First-principles data

Task: estimate the r²SCAN+rVV10 result for tetragonal rubidium tellurate in I4/mmm.
Answer: calculated electronic band gap 1.76 eV

Q: What does r²SCAN+rVV10 give for trigonal CoCuSn2 in P-3m1?
A: The calculated electronic band gap is 0.00 eV.

Q: What does HSE06 give for trigonal GaAl2N3 in P31m?
A: The calculated electronic band gap is 4.75 eV.
As measured, GaAl2N3 (alloy, P63mc) has a band gap of 4.87 eV (film, optical transmittance and reflectance).

Q: What does r²SCAN+D3(BJ)-ATM give for monoclinic ScGa in P21/m?
A: The calculated electronic band gap is 0.00 eV.

Q: What does r²SCAN give for orthorhombic In3AlP2As2 in Amm2?
A: The calculated electronic band gap is 1.00 eV.

Q: What does HSE06+D3(BJ) give for Zr2SnAsTe2 in P-4m2?
A: The calculated electronic band gap is 0.00 eV.

Task: estimate the HSE06 result for monoclinic Al2In in C2/m.
Answer: calculated electronic band gap 0.00 eV

Task: estimate the LDA result for Hf4PtCo in P4/mmm.
Answer: calculated electronic band gap 0.00 eV

Task: estimate the HSE06 result for Sc2SbS in C2/m.
Answer: calculated electronic band gap 0.00 eV

Q: What does PBEsol give for CdPb2S3 in Immm (-1.6% biaxial strain in the (001) plane)?
A: The calculated electronic band gap is 0.24 eV.

Q: What does LDA give for orthorhombic Sr2Mg2PdPtSi4 in C222 (+2.25% biaxial strain in the (100) plane, other dimensions held)?
A: The calculated electronic band gap is 0.00 eV.

Q: What does rMS-RPBEl give for trigonal Pt3CuAl2 in P3m1?
A: The calculated electronic band gap is 0.00 eV.

Q: What does HSE06 give for rhombohedral CaMnF6 in R-3 (+1.5% biaxial strain in the (0001) plane)?
A: The calculated electronic band gap is 5.61 eV.

Q: What does LDA give for tetragonal In5Ga2Sb7 in I-4m2?
A: The calculated electronic band gap is 0.00 eV.

Task: estimate the DD-RSH-CAM result for zinc-blende cadmium telluride in F-43m (+2% biaxial strain in the (110) plane, other dimensions held).
Answer: calculated electronic band gap 1.52 eV
Experimentally, unstrained CdTe (F-43m) has a band gap of 1.5 eV (bulk).

Q: What does PBEsol+D3(BJ) give for triclinic In3Ga2AlP2As4 in P1?
A: The calculated electronic band gap is 0.77 eV.

Task: estimate the r²SCAN+D3(BJ)-ATM result for CsRbLi2Zn2O4 in C222 (+2% uniaxial strain along [001]).
Answer: calculated electronic band gap 2.98 eV

Task: estimate the HSE06 result for tetragonal Cr2Mn3Al in P4/mmm (+3% biaxial strain in the (001) plane).
Answer: calculated electronic band gap 0.00 eV

Task: estimate the HSE12 result for Os3RuSe8 in R-3.
Answer: calculated electronic band gap 0.96 eV

Q: What does PBEsol give for MgPtAl5 in P4/mmm?
A: The calculated electronic band gap is 0.00 eV.

Task: estimate the M06-SX result for tetragonal Cs2SrMnI2Br4 in I4/mmm.
Answer: calculated electronic band gap 4.84 eV

Q: What does PBEsol give for monoclinic AgTaNb2W4 in C2/m?
A: The calculated electronic band gap is 0.00 eV.

Q: What does PBEsol give for La3AlS6 in P3m1?
A: The calculated electronic band gap is 1.10 eV.

Q: What does DD-PBE0 give for orthorhombic LuInO3 in Imma?
A: The calculated electronic band gap is 3.71 eV.